DFT results

Calculations on luzonite Ga0.75Al0.25As (+2.4% biaxial strain in the (001) plane, other dimensions held) with HSE06+D3(BJ)-ATM yield a calculated smallest direct gap of 1.175 eV. In the lab, Ga0.75Al0.25As (alloy, F-43m) shows a band gap of 1.81 eV (film, 300 K, direct, reflectivity).

With DFT (LDA), we obtain for CN3Ti4 (space group Cmmm) (+2% biaxial strain in the (001) plane, other dimensions held) a density of states within about 0.2 eV of the Fermi level of 0.355 states/eV per atom, an energy relative to the unstrained cell of 16.84 meV/atom and a mean in-plane stress, positive in tension of 13.96 GPa.

Calculations on IrO8Ru2Ti (space group P2/m) (+1.6% uniaxial strain along [100]) with vdW-DF2 yield a density of states within about 0.4 eV of the Fermi level of 0.629 states/eV per atom, an energy relative to the unstrained cell of 0.853 meV/atom and a uniaxial stress, positive in tension of 1.513 GPa.

Calculations on LuO7ScSi2 (space group C2/c) (C2 order with 33% unlike pairs) with SevenNet-0 (machine-learned potential) yield a volume of 12.3 Å³/atom.

With PBE+U, we obtain for CrMnO3F2 (space group Cmcm) a volume of 13.3 Å³/atom.

Calculations on In6SbAs5 (space group P3m1) (-1% uniaxial strain along [0001]) with DFT-r2SCAN yield a volume of 29.5 Å³/atom.

With CHGNet 0.3.0+D3(BJ) (machine-learned potential), we obtain for In2O3 (space group Pbcn) (-3.6% uniaxial strain along [001]) a volume of 12.4 Å³/atom. As measured, unstrained In2O3 (R-3c) has a volume of 12.61 Å³/atom (diffraction).

With GW (G0W0@PBE), we obtain for GaLiO2 (space group P3m1) a calculated band gap of 2.49 eV. In experiments on GaLiO2 (Pna21), the band gap is 5.6 eV (powder, optical band gap).